compound	space group	case	measured	functional	remark	result
TaMoS2Se2	P-6m2	neutral S vacancy, 24-atom cell	-	PBE	-	DOS near E<sub>F</sub> (about ±0.4 eV) 0.254 states/eV per atom
WO3	P4/nmm	neutral W vacancy, 32-atom cell	-	BLYP	doubtful: the moment doesn't fit the electron count, so bands are partly filled on this k-mesh	net spin magnetization integrated over the cell 2.32 Bohr magnetons; largest on-site spin moment 0.295 Bohr magnetons
HfTiO4	I-4m2	(100) surface, 3.9 Å film	HfTiO4 (orthorhombic, Pbcn): optical gap 3.42 eV (film, annealed, indirect allowed transition, XPS Hf:Ti 0.38:0.62, optical absorption)	PBE	-	theoretical VBM–CBM gap 3.63 eV
ordered CdS<sub>0.5</sub>Se<sub>0.5</sub>	R-3m	V<sub>Se</sub><sup>0</sup>, vs. pure elements, 28 atoms/cell	-	PBEsol	-	formation enthalpy 1.50 eV
Co-Pd compound Co<sub>2</sub>Pd	Immm	(100) surface plane, 6.5 Å thick layer	-	vdW-DF	-	electron work function 4.14 eV
InAl<sub>2</sub>P<sub>2</sub>As	P3m1	-	-	r²SCAN	doubtful: it includes the strain energy of another functional's geometry	formation enthalpy -0.58 eV per atom
Pt	-	-	volume 15.08 Å³/atom (diffraction)	PBEsol	-	cell volume per atom 15.0 A^3/atom
mercury lithium telluride (HgLiTe)	Pnma	(100) surface plane, 7.8 Å thick layer	-	PBEsol	-	ionization potential (IP) 4.79 eV